{"compound": "BiSb3Se2Te4", "space_group": "R3m, #160", "system": "+1% equibiaxial strain in (0001)", "method": "PBE+D3(BJ)", "strain perpendicular to the (0001) plane [%]": -1.129}
{"compound": "wurtzite GaSb", "method": "SevenNet-l3i5+D3(BJ) (machine-learned potential)", "remark": "without LO-TO splitting", "top zone-centre optical mode [1/cm]": 189, "experimental value": "GaSb (zinc blende, F-43m): highest zone-centre phonon 225.6 cm⁻¹ (Raman scattering)"}
{"compound": "ordered W0.25Mo0.75S2", "space_group": "Pmm2, #25", "system": "+1% equibiaxial strain in (010)", "method": "PBE+D3(BJ)", "length of lattice vector a [Å]": 3.183, "length of lattice vector b [Å]": 12.04, "c-axis lattice parameter [Å]": 5.512, "mass density [g/cm3]": 5.723, "mean nearest-neighbour distance [Å]": 2.407, "shortest W–neighbor distance in the first coordination shell [Å]": 2.405}
{"compound": "ordered Cd0.5Hg0.5Br2", "space_group": "C2/m, #12", "method": "LDA", "remark": "doubtful", "directional harmonic mean hole mass ⟨1/mh*⟩⁻¹ [m0]": 0.827}
{"compound": "MgHgZnO3 (magnesium mercury zinc oxide)", "space_group": "P3m1, #156", "method": "MACE-MPA-0 (machine-learned potential)", "bulk modulus B0 [GPa]": 95}
{"compound": "Mg2CdPAs", "space_group": "P3m1, #156", "system": "-1.2% equibiaxial strain in (0001)", "method": "PBE0@PBE", "theoretical smallest direct gap [eV]": 1.888}
{"compound": "V2O5 (vanadium oxide)", "space_group": "I4/mmm, #139", "system": "at a pressure of 1.5 GPa", "method": "GGA-PBE", "volume per atom [Å^3/atom]": 15.5, "experimental value": "V2O5 (Pmmn) at ambient pressure: volume 12.80 Å³/atom (292 K, diffraction)"}
{"compound": "Sc2AlN3 (scandium aluminum nitride)", "space_group": "R3, #146", "method": "SevenNet-l3i5 (machine-learned potential)", "bulk modulus B0 [GPa]": 154}
{"compound": "TiPtSe4 (titanium platinum selenide)", "space_group": "P2/m, #10", "system": "at a pressure of 8 GPa", "method": "r2SCAN+D3(BJ)", "theoretical E_gap [eV]": 0.00}
{"compound": "ordered Ge0.75Si0.25O2", "space_group": "C2/m, #12", "system": "+2.25% [100] uniaxial strain", "method": "PBE+D3(BJ)", "directional harmonic mean hole mass ⟨1/mh*⟩⁻¹ [m0]": 1.426}
{"compound": "CuI (copper iodide)", "system": "2D sheet, uniaxially strained in-plane by +3%, normal to a shortest lattice vector", "method": "RPBE", "theoretical E_gap [eV]": 2.25}
{"compound": "NaCuO (sodium copper oxide)", "space_group": "P4/mmm, #123", "method": "SevenNet-l3i5 (machine-learned potential)", "volume per atom [Å^3/atom]": 14.5, "experimental value": "NaCuO (I4/m): volume 15.31 Å³/atom (diffraction)"}
{"compound": "InGa5N2As4", "space_group": "Pm, #6", "method": "GGA-PBEsol", "mean N-site bond distance (CN = 4) [Å]": 2.112}
{"compound": "Sn4GeS3Te2", "space_group": "R3m, #160", "system": "+1% equibiaxial strain in (0001)", "method": "PET-OMAD-S (machine-learned potential)", "volume per atom [Å^3/atom]": 25.4}
{"compound": "In4GaPSb4", "space_group": "Cm, #8", "system": "-1% equibiaxial strain in (010)", "method": "LDA", "theoretical E_gap [eV]": 0.00}
{"compound": "NbV3O8", "space_group": "Cmmm", "method": "WC", "N(E) within ~0.4 eV of EF [states/eV per atom]": 0.441, "near-EF spin polarization [%]": 81.86, "largest atomic spin magnetic moment [μ_B]": 1.150}